Computed values

formula & symmetry & case & functional & mean atomic volume [Å^3/atom] & experiment \\
\hline
indium gallium aluminum nitride (InGaAlN$_{3}$) & Cc & - & vdW-DF2 & 13.5 & - \\
silver iron fluoride (AgFeF$_{4}$) & Cmmm & - & PBE+U & 15.2 & - \\
Ag-Cu-Al compound AgCuAl$_{3}$ & P3m1 & - & PET-OMat-S (machine-learned potential) & 16.5 & - \\
scandium tantalum oxide (ScTaO$_{4}$) & P2$_{1}$ & - & DFT-PBEsol & 10.8 & - \\
NiY2O4 & I4/mmm & - & DFT-r2SCAN & 12.0 & - \\
soda niter (NaNO$_{3}$) & - & - & PBE+D3 & 12.6 & volume 12.48 Å³/atom (293 K, diffraction) \\
Pb$_{6}$SeTe$_{5}$ & P2/m & - & DFT-PBEsol & 32.6 & - \\
Ti-W-Ir-Cu compound Ti$_{3}$WIrCu$_{5}$ & Amm2 & at 2 GPa & PET-MAD-S 1.6 (machine-learned potential) & 13.5 & - \\
zirconium aluminum carbide (Zr$_{2}$Al$_{3}$C$_{4}$) & P6$_{3}$/mmc & -2% uniaxial strain along [11-20] & MACE-MPA-0 (machine-learned potential) & 12.0 & - \\
rock-salt NaBr & - & - & WC & 26.4 & volume 26.65 Å³/atom (305 K, diffraction) \\
CaZn3Cr4O12 & Im-3 & - & PBE+U & 10.2 & - \\
PbSiCSn & R3m & - & r2SCAN+rVV10 & 19.7 & - \\
Ga$_{2}$BAs$_{3}$ & P3m1 & +1% biaxial strain in the (0001) plane & DFT-PBEsol & 19.9 & - \\
W2SO9 & Cmmm & - & SevenNet-l3i5 (machine-learned potential) & 13.6 & - \\
CuAu-ordered GaAs$_{0.5}$P$_{0.5}$ & - & -1.5% biaxial strain in the (001) plane & PET-OMat-S+D3(BJ) (machine-learned potential) & 21.2 & - \\
FePtNi4 & P3m1 & -0.5% biaxial strain in the (0001) plane & DFT-PBEsol & 11.5 & - \\
strontium titanium oxide (SrTiO$_{3}$) & P4mm & - & MACE-MPA-0 (machine-learned potential) & 12.3 & SrTiO3 (Pm-3m): volume 11.85 Å³/atom (diffraction) \\
indium gallium aluminum nitride (In$_{2}$Ga$_{5}$AlN$_{8}$) & P3m1 & +0.8% biaxial strain in the (0001) plane & GFN1-xTB (tight binding) & 14.0 & - \\
Ga$_{3}$InP$_{3}$As & P3m1 & - & DFT (LDA) & 21.6 & - \\
lead zirconium oxide (PbZrO$_{3}$) & Pm$\bar{3}$m & at 5 GPa & rVV10 & 14.4 & PbZrO3 (Pbam) at ambient pressure: volume 14.25 Å³/atom (300 K, diffraction) \\
YGa3Al2N6 & Cm & - & rev-vdW-DF2 & 12.3 & - \\
Ge & Ia$\bar{3}$ & - & vdW-DF & 24.4 & Ge (Fd-3m): volume 22.64 Å³/atom (298 K, diffraction) \\
ordered ReS0.5Se1.5 & P3m1 & - & DFT (LDA) & 17.9 & - \\
lead bismuth titanium oxide (PbBi$_{2}$TiO$_{6}$) & Pmm2 & - & DFT-PBEsol & 16.9 & - \\